Computed values

Ti₃MoC₄ in R-3m by GGA-PBEsol (remark: without LO-TO splitting) -> highest optical phonon frequency at Γ 730 cm^-1
tin(IV) sulfide in R-3m by LDA -> average volume per atom 21.8 Å³ per atom
Ge₅Si₂ in R3m, under an applied pressure of 6 GPa by TASK -> calculated band-gap energy 0.85 eV
InGa3P4 in P-4m2, on the lattice of InAl3P4 by LDA -> calculated Eg (direct) 1.224 eV
NbCu₇ in Fm-3m by LDA (remark: doubtful: it includes the strain energy of another functional's geometry) -> E_f 0.27 eV/atom
Ta₂Pt₂S₆TeSe in Cm by vdW-DF (remark: doubtful: it includes the strain energy of another functional's geometry) -> E_f -0.60 eV/atom
Pd9Ni2Au in P4/mmm, at 3 GPa by GGA-PBEsol -> near-Fermi-level density of states (DOS, window half-width ≈ 0.4 eV) 1.480 states/eV per atom, spin polarization around the Fermi energy -31.61 %, maximum local spin moment 0.816 μ_B, magnetocrystalline anisotropy energy (positive for an easy axis) 0.003 meV atom⁻¹, uniaxial magnetocrystalline anisotropy constant Ku (positive for easy axis) 0.039 MJ/m³, orbital magnetic moment of the most magnetic element 0.103 μ_B
Zn7Sn in Fm-3m by GGA-PBEsol -> near-Fermi-level density of states (DOS, window half-width ≈ 0.2 eV) 0.299 states/eV per atom
orthorhombic-I zirconium dioxide in Pbca, biaxial ε∥ = -1.6%, (001) plane by evGW0@PBEsol -> calculated band-gap energy 5.69 eV [experiment: ZrO2 (phase not stated): band gap 5.8 eV (gate oxide)]
Lu₄InGaN₂ in P-6m2 by HSE (remark: without LO-TO splitting) -> highest optical phonon frequency at Γ 416 cm^-1
gallium in Im-3m by r²SCAN-L -> average volume per atom 18.7 Å³ per atom [experiment: Ga (Cmcm): volume 18.68 Å³/atom (257 K, diffraction)]
Ni3N in P6322 by MS-B86bl -> near-Fermi-level density of states (DOS, window half-width ≈ 0.2 eV) 0.589 states/eV per atom
WSSe in R3m by optB86b-vdW -> calculated Eg (direct) 1.604 eV [experiment: WSSe (alloy, P63/mmc): optical gap 1.77 eV (1 layer, micro-photoluminescence peak)]
Sr₂CdPBi in Cmc2₁ by LC-ωPBE -> calculated Eg (direct) 5.104 eV, median energy of optical excitations 8.172 eV
CuN3 in I41/amd by HSE -> calculated Eg (direct) 1.976 eV [experiment: CuN3 (I41/a): band gap 4.17 eV]
Ta3W5 in R32 by GGA-PBEsol -> power reflection coefficient at 589 nm 63.46 %, refractive index n (λ = 193 nm) 2.008, 193 nm extinction coefficient 2.904
CuAlF₆ in R-3 by WC -> maximum local spin moment 1.074 μ_B
Ca₂Cu₂ZnO₂S₂ in I4/mmm by r²SCAN -> E_f -1.66 eV/atom
HfCo₆Sn in P4/mmm by r²SCAN -> magnetic moment per atom 1.03 μ_B/atom
BaAuSeF in P4/nmm by r²SCAN -> E_f -2.13 eV/atom
PSF3 in Pmn21, at 2 GPa by r²SCAN+D3(BJ) -> calculated band-gap energy 5.20 eV
B11 TiAg in P4/nmm, +1.6% uniaxial strain along [110] by LDA -> near-Fermi-level density of states (DOS, window half-width ≈ 0.2 eV) 0.493 states/eV per atom
Hf₃NbZn₈ in P3m1 by optPBE-vdW -> near-Fermi-level density of states (DOS, window half-width ≈ 0.4 eV) 0.870 states/eV per atom
C₆H₃Br₃ in C2/c by M06-2X -> calculated Eg (direct) 6.924 eV
YRh₂B₂C in I4/mmm by r²SCAN+SOC -> near-Fermi-level density of states (DOS, window half-width ≈ 0.2 eV) 0.322 states/eV per atom
Y3Lu3Ta2O14 in C2, +2.4% shear strain between [010] and [001] by GGA-PBEsol -> average electron effective mass 1.15 m₀
Pb3O4 in P42/mbc, +2% biaxial strain in the (100) plane, other dimensions held by r²SCAN -> energy difference ΔE with respect to the unstrained lattice 4.326 meV atom⁻¹, avg. in-plane stress (+ = tension) 2.077 GPa
TiCoAgAl in I-4m2 by HSE12s (remark: doubtful: it relaxed to a cell whose proportions differ from the given one's by over 8%) -> bulk elastic modulus 111 GPa
K₄Cd₄As₂BiSb in I4mm by HSE -> average volume per atom 30.6 Å³ per atom
ReNi5Al in P4/mmm by LDA -> calculated band-gap energy 0.00 eV
Ti3S3Se2Te in P3m1 by rev-vdW-DF2 -> near-Fermi-level density of states (DOS, window half-width ≈ 0.2 eV) 0.699 states/eV per atom
CaSnTe₂ in P4/mmm by r²SCAN -> average electron effective mass 0.11 m₀